When Ti3Ta5C4 [P3m1] is calculated with DFT (PBEsol), the density of states N(E) averaged over approximately E_F ± 0.4 eV is 0.643 states/eV per atom.
We ran DFT (PBEsol) on TaLaSr₂As₄ [C2/m] and found that its density of states N(E) averaged over approximately E_F ± 0.2 eV is 0.212 states/eV per atom.
We ran rSCAN on VSClBr [Imm2] and found that its density of states N(E) averaged over approximately E_F ± 0.2 eV is 0.250 states/eV per atom, its mean Fermi velocity ⟨v_F⟩ is 1.797 10⁵ m/s, its spin polarisation near the Fermi level is 97.62 % and its highest spin moment of any atom is 1.543 Bohr magnetons.
When Nb₂Ta₂TiN₅ [R3̄m] is calculated with r2SCAN meta-GGA (remark: doubtful: it includes the strain energy of another functional's geometry), the enthalpy of formation is -1.18 eV/atom.
When YLu [R3̄m] is calculated with LDA (VWN), the density of states N(E) averaged over approximately E_F ± 0.2 eV is 1.379 states/eV per atom and the mean Fermi velocity ⟨v_F⟩ is 3.389 10⁵ m/s.
We ran HSEsol on SnCdO₂ [P4/nmm] and found that its calculated band-gap energy is 1.61 eV.
When In2Ga2AlN5 [Imm2] (+1% biaxial strain in the (001) plane) is calculated with DFT (PBEsol), the conduction-band effective mass is 0.12 m0.
When BaSi₆N₈ [Imm2] (under biaxial strain of +1% in the (100) plane, other dimensions fixed) is calculated with r2SCAN meta-GGA, the harmonic average of the effective mass of holes over crystal directions is 1.621 m0, the energy difference ΔE with respect to the unstrained lattice is 2.947 meV atom⁻¹ and the mean in-plane stress (negative in compression) is 4.275 GPa.
When Cd₂Zr [I4/mmm] (biaxial ε_∥ = -1.5%, (001) plane) is calculated with DFT (PBEsol) (remark: without LO-TO splitting), the ω_max(Γ) is 161 1/cm.
We ran DFT-LDA on TiZrN₂ [Cm] and found that its enthalpy of formation is -2.20 eV/atom.
We ran DFT (PBE) on InGaPSb [Pmm2] (-0.8% biaxial strain in the (001) plane) (remark: without LO-TO splitting) and found that its ω_max(Γ) is 292 1/cm.
When SnSr₂S₄ [Ama2] (uniaxial strain ε = +1% along [100]) is calculated with PET-OMAD-S (machine-learned potential), the mean atomic volume is 26.3 Å³ per atom. In the lab, unstrained SnSr2S4 (Ama2) shows a volume of 26.61 Å³/atom (diffraction).
When an ultrathin sheet of MoWS₄ (uniaxially strained in-plane by +1%, normal to a shortest lattice vector) is calculated with HSE03, the electron affinity is 3.97 eV.
When AlCo₃YSi [P6₃/mmc] is calculated with MACE-MPA-0 (machine-learned potential), the frequency of the lowest Γ-point optical mode (negative values denote imaginary frequencies) is 30.99 1/cm.
When Cd₂SeTe [P3m1] is calculated with MACE-MPA-0+D3(BJ) (machine-learned potential), the relative energy vs. the Pmc21 polymorph is 8.40 meV atom⁻¹.
We ran DFT (PBEsol) on HfZr2SiO8 [Pm] and found that its mean bond length between the Zr site and its 6 nearest neighbours is 2.083 Å.
We ran PBE+D3(BJ) on W₂S₃Se [R3m] and found that its lattice parameter a is 3.188 Å, its c is 36.69 Å, its mass density is 8.375 g cm⁻³ and its average nearest-neighbor distance is 2.430 Å.
When calcite-type VBO₃ (biaxial ε_∥ = -0.5%, (0001) plane) is calculated with DFT (PBE), the strain perpendicular to the (0001) plane is 0.528 %.
We ran DFT (PBEsol) on AlAgLi₂ [Fm3̄m] and found that its C44 is 54.32 GPa and its Voigt-Reuss-Hill Poisson ratio ν_VRH is 0.316.
We ran DFT (PBE) on SnSi₂C₃ [P3m1] (biaxial ε_∥ = -1%, (0001) plane) and found that its frequency of the lowest Γ-point optical mode (negative values denote imaginary frequencies) is 119.5 1/cm.
We ran DFT (PBEsol) on Mg₃Sb₂ [P3̄m1] and found that its mean atomic volume is 25.8 Å³ per atom. As measured, it has a volume of 26.18 Å³/atom (diffraction).
When Al₂In₂N₃Sb [P3m1] (biaxial ε_∥ = -3%, (0001) plane) is calculated with r²SCAN+D3(BJ), the strain perpendicular to the (0001) plane is 0.838 %.
We ran DFT (PBE) on Nb₃HfO₈ [Pmmm] and found that its density of states N(E) averaged over approximately E_F ± 0.4 eV is 0.447 states/eV per atom.
When frankdicksonite (BaF₂) (uniaxial strain ε = +0.8% along [111]) is calculated with DFT (PBE), the static relative permittivity is 9.1. Experimentally, unstrained BaF2 (fluorite, Fm-3m) has a static permittivity of 7.16 (200 K).
When Fe₂SSe [P2₁/m] (uniaxial strain ε = -1% along [100]) is calculated with DFT (PBEsol) (remark: doubtful), the density of states N(E) averaged over approximately E_F ± 0.2 eV is 0.421 states/eV per atom.
We ran DFT (PBE) on Na3AsS4 [P-421c] (+2.4% biaxial strain in the (100) plane, other dimensions held) and found that its average nearest-neighbor distance is 2.480 Å, its shortest center-to-vertex distance in the As coordination polyhedron is 2.206 Å and its longest As bond length in the first coordination shell is 2.207 Å.
When Li₃NaH₈N₄ [C2] is calculated with DFT (PBEsol), the harmonic average of the effective mass of holes over crystal directions is 2.835 m0.
When TiSnSr₂O₆ [Pmm2] is calculated with HSEsol, the calculated smallest direct gap is 4.191 eV.
When an ultrathin sheet of Sb₂Te₃ (ε_biax = +3% in plane) is calculated with PBEsol+D3(BJ), the electron affinity is 4.79 eV.
When AlCd₂ [I4/mmm] is calculated with DFT-LDA, the calculated band-gap energy is 0.00 eV.
We ran DFT (PBE) on alpha-FeSO₄ [Cmcm] (uniaxially strained by +2.4% along [100], zero transverse strain) and found that its magnetization M is 0.67 μB per atom.
We ran PET-MAD-S 1.6 (machine-learned potential) on CdAs₂ [I4₁22] and found that its mean atomic volume is 25.6 Å³ per atom.